{"compound": "VPd2Au2", "space_group": "I4/mmm", "method": "PET-OMat-S (machine-learned potential)", "atomic volume [Å3/atom]": 15.9}
{"compound": "GdPd₂Ga₂Si", "space_group": "Cmmm", "method": "GGA-PBEsol", "atomic volume [Å3/atom]": 16.7}
{"compound": "Ta₂Nb₂Ir₅", "space_group": "Immm", "method": "HSE", "atomic volume [Å3/atom]": 15.7}
{"compound": "YIr4Ge6", "space_group": "I-42m", "method": "r²SCAN", "atomic volume [Å3/atom]": 17.8}
{"compound": "TiWRu3Co3", "space_group": "P-4m2", "method": "PET-OMat-S (machine-learned potential)", "atomic volume [Å3/atom]": 13.0}
{"compound": "PdSnS", "space_group": "Pca2₁", "method": "GGA-PBEsol", "atomic volume [Å3/atom]": 19.0}
{"compound": "ordered NbSe₀.₇₅S₁.₂₅", "space_group": "Cm", "method": "rVV10", "atomic volume [Å3/atom]": 21.0}
{"compound": "laurite (ruthenium disulphide)", "method": "GGA-PBEsol", "atomic volume [Å3/atom]": 14.5, "experimental value": "volume = 14.72 Å³/atom (diffraction)"}
{"compound": "In₄SbSe₃", "space_group": "I4/mmm", "method": "GGA-PBEsol", "atomic volume [Å3/atom]": 25.1}
{"compound": "ordered CoGe₀.₂Si₀.₈", "space_group": "P4/m", "method": "GGA-PBEsol", "atomic volume [Å3/atom]": 10.8}
{"compound": "TiIrCo", "space_group": "P6₃/mmc", "method": "r²SCAN", "atomic volume [Å3/atom]": 13.0}
{"compound": "CaAgP", "space_group": "P-62m", "method": "r²SCAN", "atomic volume [Å3/atom]": 19.9, "experimental value": "volume = 19.93 Å³/atom (diffraction)"}
{"compound": "Pd₈Ag₅Au", "space_group": "C2/m", "method": "r²SCAN", "atomic volume [Å3/atom]": 15.9}
{"compound": "SnPb5SeTe3S2", "space_group": "Pm", "method": "HSE", "atomic volume [Å3/atom]": 32.3}
{"compound": "MgCuHfO4", "space_group": "Imma", "method": "MACE-MPA-0 (machine-learned potential)", "atomic volume [Å3/atom]": 11.8}
{"compound": "rock-salt magnesium selenide", "space_group": "Fm3̄m", "method": "PET-OMat-S (machine-learned potential)", "atomic volume [Å3/atom]": 20.9}
{"compound": "Fe₃Ni₂Cu", "space_group": "C2", "method": "PET-OMat-S (machine-learned potential)", "atomic volume [Å3/atom]": 11.4}
{"compound": "V₃FeN", "space_group": "Cmcm", "method": "MACE-MPA-0 (machine-learned potential)", "atomic volume [Å3/atom]": 10.9}
{"compound": "Pd₂Ag₅", "space_group": "C2/m", "method": "PET-OMat-S (machine-learned potential)", "atomic volume [Å3/atom]": 17.0}
{"compound": "YVGe", "space_group": "P4/nmm", "method": "r²SCAN+D3(BJ)", "atomic volume [Å3/atom]": 19.1}
{"compound": "Mg₃ZnS₂Se₂", "space_group": "Pm", "method": "PET-OMat-S (machine-learned potential)", "atomic volume [Å3/atom]": 24.1}
{"compound": "L12 Fe₃Ga", "method": "GGA-PBEsol", "atomic volume [Å3/atom]": 11.8, "experimental value": "volume = 12.45 Å³/atom (diffraction)"}
{"compound": "ScMnPb", "space_group": "P4/nmm", "method": "GGA-PBEsol", "atomic volume [Å3/atom]": 19.7}
{"compound": "Mg3TiCo3Rh", "space_group": "I212121", "method": "r²SCAN", "atomic volume [Å3/atom]": 13.4}
{"compound": "BaWN₃", "space_group": "C2/m", "method": "r²SCAN", "atomic volume [Å3/atom]": 16.9}
{"compound": "rock-salt LaSe", "space_group": "Fm-3m", "method": "GGA-PBEsol", "atomic volume [Å3/atom]": 27.3, "experimental value": "volume = 27.65 Å³/atom (diffraction)"}
{"compound": "Ti₆Al₂O", "space_group": "P3̄m1", "method": "SevenNet-l3i5 (machine-learned potential)", "atomic volume [Å3/atom]": 15.2}
{"compound": "In₂AlTe₃", "space_group": "C2/m", "method": "HSE06+D3", "atomic volume [Å3/atom]": 34.5}
{"compound": "Fe₃GaSi₂", "space_group": "P6/mmm", "method": "PET-OMat-S (machine-learned potential)", "atomic volume [Å3/atom]": 13.5}
{"compound": "BaS₆", "space_group": "C2/c", "method": "GGA-PBEsol", "atomic volume [Å3/atom]": 25.6}
{"compound": "BiSb3Se4Cl4", "space_group": "Cm", "method": "r²SCAN+D3(BJ)", "atomic volume [Å3/atom]": 29.3}
{"compound": "Pb₅SnS₆", "space_group": "P2/m", "method": "GGA-PBEsol", "atomic volume [Å3/atom]": 25.3}